## In2Ga2AsP2Sb (P2)
r²SCAN results
unit-cell edge length a: 5.877 angstrom
b: 5.932 angstrom
c: 5.890 angstrom
ρ_calc: 5.077 g/cm³
average distance from each atom to its closest neighbor: 2.492 angstrom
lattice angle β of the conventional cell: 90.26 °

## Ti2Si (P4/nmm)
BEEF-vdW results
atomic volume: 15.7 Å³/atom

## tetragonal YC2, +2% biaxial strain in the (001) plane
PET-OMat-S (machine-learned potential) results
remark: without LO-TO splitting
top zone-centre optical mode: 1644 cm^-1

## GdSnN (P4/nmm), at 2 GPa
optB86b-vdW+U results
calculated band gap Eg: 0.00 eV

## Ba4AsSbBr2 (P2/m)
r²SCAN results
heat of formation: -1.89 eV/atom

## CuHg2BS4 (I-4)
PET-OMAD-S (machine-learned potential) results
remark: without LO-TO splitting
top zone-centre optical mode: 610 cm^-1

## Li2AgSn (F-43m)
r²SCAN results
unit-cell edge length a: 6.545 angstrom
ρ_calc: 5.697 g/cm³
average distance from each atom to its closest neighbor: 2.834 angstrom
experiment: a = 6.552 Å (diffraction)

## Hf2AgCu (P4mm)
TM results
electronic DOS in a window of about ±0.2 eV centered on the Fermi energy: 0.539 states/eV per atom
mean Fermi velocity ⟨vF⟩: 4.634 10⁵ m/s

## Ga4P2AsSb (P3m1), -2% uniaxial strain along [1-100]
r²SCAN results
remark: without LO-TO splitting
top zone-centre optical mode: 369 cm^-1

## InGa3NAs3 (Pm), +1% biaxial strain in the (010) plane
LDA results
atomic volume: 20.4 Å³/atom

## NaLiHgF6 (P312)
PBEsol results
atomic volume: 13.5 Å³/atom

## AlNbO4 (F-43m), at 8 GPa
r²SCAN results
atomic volume: 22.0 Å³/atom

## GeSi3 (Cc), -1.5% uniaxial strain along [100]
Tersoff (force field) results
atomic volume: 18.8 Å³/atom

## ordered Si0.5Ge0.25Sn0.25 (Fmm2)
LDA results
atomic volume: 25.1 Å³/atom

## Ag2CuAl3 (P-3m1)
PBEsol results
remark: doubtful: the cell is unstable against strain in DFT
elastic stiffness constant C11: 101.3 GPa
elastic stiffness constant C12: 117.5 GPa
elastic stiffness constant C13: 95.37 GPa
elastic stiffness constant C33: 121.6 GPa
elastic stiffness constant C44: -20.03 GPa

## CdZnGe2P4 (I-4)
HSE06 results
calculated lowest direct bandgap: 1.902 eV